At the r2SCAN meta-GGA level, Ba2SrIn (P4/mmm) shows an average volume per atom of 50.5 Å³ per atom. According to HISS+SOC, chalcopyrite MgGeP2 has an average volume per atom of 21.7 Å³ per atom. According to HSE06 hybrid DFT, Zr2TiAu (P4/mmm) (+0.8% equibiaxial strain in (100)) has an average volume per atom of 20.2 Å³ per atom. At the HSE06 hybrid DFT level, α-MoB shows an average volume per atom of 10.1 Å³ per atom. When it is measured, the volume is 10.23 Å³/atom (diffraction). According to PET-OMAD-S (machine-learned potential), TaVNi6 (Cmmm) (+1% uniaxial strain along [100]) has an average volume per atom of 11.4 Å³ per atom. At the MACE-MPA-0 (machine-learned potential) level, calcite CaCO3 shows an average volume per atom of 12.6 Å³ per atom. When it is measured, the volume is 12.14 Å³/atom (diffraction). At the PET-MAD-S 1.6 (machine-learned potential) level, ordered In0.25Al0.75N (P3m1) (+2% [0001] uniaxial strain) shows an average volume per atom of 11.8 Å³ per atom. At the r2SCAN meta-GGA level, CrNi2Pd (P4/mmm) shows an average volume per atom of 12.3 Å³ per atom. At the DFT (PBEsol) level, Mg3Zn2CdCl6 (C2/m) (remark: doubtful: it relaxed to a cell whose proportions differ from the given one's by over 8%) shows an average volume per atom of 25.8 Å³ per atom. According to HSE06 hybrid DFT, CaInAlCl6 (P312) has an average volume per atom of 30.1 Å³ per atom. According to MACE-MPA-0+D3(BJ) (machine-learned potential), Sb4Se4ICl3 (Cm) has an average volume per atom of 29.8 Å³ per atom. At the DFT (PBEsol) level, Mn3Ga2Al (Cmmm) shows an average volume per atom of 12.7 Å³ per atom. At the r²SCAN+rVV10 level, NbRuIrCo (Pmmm) (+1.6% biaxial strain in the (001) plane) shows an average volume per atom of 13.9 Å³ per atom. At the DFT (PBEsol) level, HfGeO4 (C2/m) shows an average volume per atom of 12.8 Å³ per atom. In experiments on HfGeO4 (I41/a), the volume is 10.34 Å³/atom (diffraction). According to r²SCAN+D3(BJ), GaCl2Br (C2/m) has an average volume per atom of 30.5 Å³ per atom. According to DFT (PBEsol), Sc4Pt4BiSb3 (P-43m) has an average volume per atom of 21.3 Å³ per atom. According to SevenNet-l3i5 (machine-learned potential), Hf4CoAg (P4/mmm) has an average volume per atom of 19.1 Å³ per atom. At the PET-OMAD-S (machine-learned potential) level, TaNb3P3N (Cm) shows an average volume per atom of 14.3 Å³ per atom. According to r²SCAN+D3(BJ), NbMoSSe3 (P3m1) has an average volume per atom of 20.6 Å³ per atom. According to rVV10, ordered Zr0.5Ti0.5Te2 (C2/m) (at a pressure of 2 GPa) has an average volume per atom of 28.2 Å³ per atom. According to SCAN+rVV10, BaPtH2 (R-3m) has an average volume per atom of 18.5 Å³ per atom. At the HISS level, AgAl7 (Cmmm) shows an average volume per atom of 16.4 Å³ per atom. According to DFT (PBEsol), YScIn2N4 (R3m) (-3% uniaxial strain along [0001]) has an average volume per atom of 12.4 Å³ per atom. At the r2SCAN meta-GGA level, Ca4SeSF4 (C2/m) shows an average volume per atom of 17.8 Å³ per atom.